First-principles data

| crystal | symmetry | system | functional | result | measured |
|---|---|---|---|---|---|
| triclinic tantalum sulfide Ta$_{6}$S | No. 2 | - | HISS | average volume per atom 17.4 Å^3/atom | volume = 17.26 Å³/atom (diffraction) |
| tetragonal intermetallic Mn$_{4}$Co$_{3}$Ni | No. 123 | - | PET-OMat-S (machine-learned potential) | elastic modulus C$_{44}$ 106.8 GPa; Voigt-Reuss-Hill Poisson ratio ν$_{VRH}$ 0.281; polycrystalline longitudinal sound velocity 5.843 km/s; polycrystalline transverse sound velocity 3.224 km/s; Debye temperature Θ$_{D}$ from the average sound velocity 469.6 K | - |
| triclinic SnIn$_{2}$Si$_{3}$O$_{11}$ | No. 1 | - | rev-vdW-DF2 | formation energy from the elements -2.20 eV per atom | - |
| tetragonal ZnNa$_{2}$SiS$_{4}$ | No. 82 | 2 GPa | HSE06 | theoretical smallest direct gap 4.555 eV; hole effective mass (harmonic mean over directions) 0.713 m₀ | - |